| Crystal | Symmetry | Case | observed | Theory | Result |
|---|---|---|---|---|---|
| Sc2Tc3Si | P63/mmc | - | - | r²SCAN | bulk elastic modulus 184 GPa |
| 2H-GaSb | - | - | GaSb (F-43m): formation enthalpy = -41.9 kJ/mol | r²SCAN+rVV10 | enthalpy of formation -0.19 eV/atom |
| V2Be3Si | No. 194 | - | - | r²SCAN | modulus of rigidity (G) 173 GPa; elastic modulus 395 GPa |
| KBaGeNbO6 | No. 216 | - | - | r²SCAN | bulk elastic modulus 187 GPa |
| CsZnInTe3 | No. 92 | temperature: 300 | - | Boltzmann equation in PET-MAD, on a structure that the potential relaxed and DFT didn't | fractional contribution of the wave-like channel to κph at T = 300 K from the BTE using a machine-learning potential (MLP) 20.85 %; τ_4ph⁻¹/τ_tot⁻¹ for heat-carrying phonons at T = 300 K (machine-learned potential, Boltzmann equation) 10.2 %; mean free path above which phonons carry half of the heat at 300 K (Boltzmann transport, machine-learned potential) 19.9 nm; a-axis lattice thermal conductivity at 300 K (BTE, machine-learned potential) 0.67 W m-1 K-1; κph,b (300 K, MLIP + BTE) 0.67 W m-1 K-1; c-axis phonon thermal conductivity κph at T = 300 K (Boltzmann transport equation, MLFF) 1.20 W m-1 K-1 |
| TlHg3Cd3GeAs3S12 | R3 | - | - | HSE | computed band gap 2.82 eV |
| Po3Te2 | R-3m | - | - | r²SCAN | transport spin polarisation Pt (negative for minority spin) 0.00 %; min. plasma freq. over all directions 8.33 eV; maximum directional plasma frequency ωp,max 9.88 eV; electron mean free path–resistivity product λρ_0 8.4 10⁻¹⁶ Ω m²; ρλ along the best axis 7.7 10⁻¹⁶ Ω m²; highest ρλ among the transport axes 10.2 10⁻¹⁶ Ω m² |
| MgMnB2O6 | No. 148 | temperature: 300 | - | Boltzmann equation in PET-OMat, on a structure that the potential relaxed and DFT didn't | average κL at 300 K (MLIP, BTE) 18.04 W m-1 K-1; BTE-calculated κ_latt in the direction of easiest heat flow at 300 K (ML interatomic potential) 21.24 W m-1 K-1; κL along the lowest-κ direction at 300 K (MLIP, BTE) 11.64 W m-1 K-1; ratio of maximum to minimum directional lattice thermal conductivity at 300 K from the Boltzmann transport equation with a machine learning interatomic potential 1.82; isotropic average of κl at 300 K in the absence of isotopic disorder (MLFF-based Boltzmann transport calculation) 18.43 W m-1 K-1; mean relative phonon linewidth at 300 K (BTE, machine-learning potential) 0.80 % |
| La4Ir6O19 | No. 197 | - | - | r²SCAN, at 300 K with vibrations | r2SCAN volume at 300 K including vibrational effects 12.97 Å3/atom |
| Zn3In2As2Se2S | No. 44 | start: r²SCAN, carriers: electrons | - | G0W0 from r²SCAN | smallest principal electron effective mass (G₀W₀) 0.10 m₀; maximum eigenvalue of the G0W0 electron effective mass tensor 0.11 m₀; m*_DOS (electrons, G0W0) 0.10 m₀; assured m*_DOS,e (G₀W₀) 0.10 m₀; Nv*K* (electrons, G_0W_0) 0.9; assured Fermi surface complexity factor for electrons from G0W0 0.9 |
| chalcopyrite AgGaTe2 | - | - | formation enthalpy = -119.6 kJ/mol (298 K, EMF) | HSE | enthalpy of formation -0.40 eV/atom |
| VSi2(001) surface | No. 68 | - | VSi2 (P6222): work function = 3.2 eV (298 K) | r²SCAN | work function 4.15 eV |